DFT results

* B2 TiRh(100) surface, Ti-terminated, with Rh beneath and, on the other side, Rh-terminated, with Ti beneath: r2SCAN mean surface energy 2.37 J/m², mean tensile surface stress averaged over directions 1.0 N/m
* Ca2CoSbO6 [P21/c], (010) surface, ending in 2 O over Ca, from the bulk band edges: HSE06 ionization potential 7.51 eV
* TaNi3 [P21/m]: r2SCAN nearest neighbours (Ni–Ni) 2.51 Å, nearest neighbours (Ta–Ni) 2.54 Å
* monoclinic Co2TaTe6 [C2/m, no. 12]: r²SCAN+rVV10 exfoliation energy 21.6 meV/Å², exfoliation energy 81 meV/atom, layer states at Fermi level 0.12 per eV per atom, layer work function 4.67 eV, layer thickness between outermost nuclei 3.57 Å
* monoclinic La2YRhO6 [P21/c, no. 14], V_Rh center, in the growth that favours it most: r²SCAN with HSE06 band edges (remark: further charges may be stable) formation energy with Fermi level at valence band top (charge -2) 5.15 eV, formation energy with Fermi level at valence band top (charge -3) 6.01 eV
* cubic MnPd2As(100) surface [Fm-3m, no. 225], terminated by 2 Pd, with MnAs beneath: r2SCAN work function 4.72 eV
* CaZn2P2 [P-3m1], (10-12) surface, ending in half a plane of Ca over Zn: r2SCAN computed gap at face 1.12 eV
* monoclinic ZrO2 [P21/c], F on O's site next to Nb on Zr's site: HSE06 net spin moment (charge +2) 0 μB, net spin moment (charge +1) 1 μB, net spin moment (charge 0) 2 μB
* monoclinic CdSnSbP(001) surface [Cc, no. 9], terminated by a half-occupied layer of SbP, with CdSn beneath, from the bulk band edges: HSE06 ionization potential 5.03 eV
* monoclinic chromium antimony trisulfide (CrSbS3) [P21/m, no. 11]: r²SCAN+rVV10 nearest neighbours (Cr–S) 2.40 Å, nearest neighbours (Sb–S) 2.49 Å
* hafnium tin carbide MAX phase(0001) surface [P63/mmc, no. 194], Sn-terminated, with Hf beneath: r2SCAN work function 5.14 eV
* Cu2SiS3 [Cmc21], (100) surface, ending in CuS over SiS, from the bulk band edges: r2SCAN electron affinity 3.52 eV
* hexagonal NiNb3S6 [P6322, no. 182], neutral V_Ni center, Ni-rich: r2SCAN unrelaxed formation energy 1.03 eV, change of net moment 1.7 μB
* hexagonal AgCuAl2O4 [P-6m2, no. 187], V_O center, site 2g at 0 0 0.18: r²SCAN with HSE06 band edges (remark: further charges may be stable) transition level above valence band (+2/+1) 0.28 eV, transition level below conduction band (+2/+1) 2.06 eV, transition level above valence band (+1/0) 0.74 eV, transition level below conduction band (+1/0) 1.59 eV
* tetragonal SrMg4Ge2(110) surface [P42/mnm, no. 136], terminated by a half-occupied layer of Mg, with Sr2Ge2 beneath: r2SCAN work function 3.28 eV
* orthorhombic TlGeS2 [Pnma, no. 62], N_S center, site 8d at 0.16 0.5 0.65, in the growth that favours it most: r²SCAN+rVV10 with HSE06 band edges formation energy with Fermi level at valence band top (charge +1) 2.32 eV, formation energy with Fermi level at valence band top (charge 0) 2.44 eV, formation energy with Fermi level at valence band top (charge -1) 3.03 eV
* wurtzite gallium mononitride [P63mc, no. 186], S_N-V_N associate: HSE06 transition level above valence band (+2/+1) 2.38 eV, transition level below conduction band (+2/+1) 0.82 eV, transition level above valence band (+1/0) 2.51 eV, transition level below conduction band (+1/0) 0.69 eV
* marcasite-type iron diselenide [Pnnm, no. 58], P_Se center: r²SCAN with HSE06 band edges (remark: further charges may be stable) transition level above valence band (0/-1) 0.73 eV, transition level below conduction band (0/-1) 0.86 eV
* orthorhombic WMo [Cmmm, no. 65], neutral V_Mo center, Mo-rich: r2SCAN formation energy 3.35 eV
* tetragonal Al2SiTe [I-42d, no. 122], V_Si center, in the growth that favours it most: r²SCAN+rVV10 with HSE06 band edges (remark: further charges may be stable) formation energy with Fermi level in mid gap 2.51 eV
* trigonal SrZn2As2(10-12) surface [P-3m1, no. 164], As-terminated, with Zn beneath, from the bulk band edges: r2SCAN electron affinity 3.56 eV
* monoclinic hafnium dioxide [P21/c, no. 14], N_O-V_O associate: PBE0 binding energy (positive if they attract) (N_O(+2) + v_O(+2) → N_O–v_O(+4)) -0.40 eV, binding energy (positive if they attract) (N_O(+1) + v_O(+2) → N_O–v_O(+3)) 0.19 eV, binding energy (positive if they attract) (N_O(-1) + v_O(+2) → N_O–v_O(+1)) 0.96 eV, binding energy (positive if they attract) (N_O(-1) + v_O(+1) → N_O–v_O(0)) 0.55 eV, binding energy (positive if they attract) (N_O(-1) + v_O(0) → N_O–v_O(-1)) 0.14 eV, binding energy (positive if they attract) (N_O(-1) + v_O(-1) → N_O–v_O(-2)) -0.13 eV
* orthorhombic Sr3AlAs3 [Cmce, no. 64], As_Al center: r²SCAN+rVV10 with HSE06 band edges transition level above valence band (+2/+1) 0.33 eV, transition level below conduction band (+2/+1) 1.25 eV, transition level above valence band (+1/0) 0.61 eV, transition level below conduction band (+1/0) 0.97 eV, transition level above valence band (0/-1) 1.22 eV, transition level below conduction band (0/-1) 0.36 eV
* cubic Ba2NiReO6 [Fm-3m, no. 225]: r2SCAN net magnetic moment 0.30 μB per atom [experimental value: saturation moment per atom = 0.1 μB]